Calculated properties

SeSnTe, two-dimensional crystal, under an in-plane biaxial strain of +3% | r2SCAN+rVV10 | VBM depth below vacuum: 5.99 eV
CuPt [P2_13, No. 198] | r2SCAN meta-GGA | Poisson's ratio from the Hill-averaged bulk and shear moduli: 0.481 | aggregate compressional wave velocity VP: 3.719 km/s | shear sound speed (polycrystalline): 0.716 km/s | Debye characteristic temperature from elastic data: 101.6 K [experiment: CuPt (R-3m): Debye temperature 314 K (from the low-temperature heat capacity, on a sample with 50.44 at.% Pt)]
CuMnO2 [P-1], +2% uniaxial strain along [100], other dimensions held | DFT (PBEsol) | directional harmonic mean hole mass ⟨1/mh*⟩⁻¹: 1.709 mₑ | highest spin magnetic moment among all atomic sites: 3.502 μB | uniaxial stress σ (positive in tension): 4.626 GPa [experiment: unstrained CuMnO2 (triclinic, magnetically ordered, P-1): ordered moment 3.05 μB (powder, for Mn, earlier neutron diffraction)]
Co2MnRh5 [I4/mmm, No. 139] | r2SCAN meta-GGA (remark: doubtful) | enthalpy of formation: -0.08 eV per atom
TaV2 [Cmmm, No. 65] | vdW-DF-C09 | calculated bandgap: 0.00 eV [experiment: TaV2 (C-15, Fd-3m): band gap 0 eV (a metal, no gap)]
Fe4Ni3 [I4/mmm, No. 139] | EAM (force field) (remark: doubtful: it relaxed to a cell whose proportions differ from the given one's by over 8%) | Voigt–Reuss–Hill shear modulus: 48.34 GPa | Young's modulus (Voigt–Reuss–Hill average): 130.0 GPa | elastic stiffness coefficient c11: 155.7 GPa | elastic stiffness coefficient c12: 130.0 GPa | elastic stiffness coefficient c13: 131.1 GPa | elastic stiffness coefficient c33: 160.6 GPa
PtS6TiV [Cm, No. 8] | rev-vdW-DF2 | highest spin magnetic moment among all atomic sites: 0.912 μB
MoWCo4Ni2 [Cmmm], -2.4% biaxial strain in the (010) plane | v2-sregTM | density of electronic states g(E) within roughly 0.2 eV on either side of the Fermi level: 1.099 states/eV per atom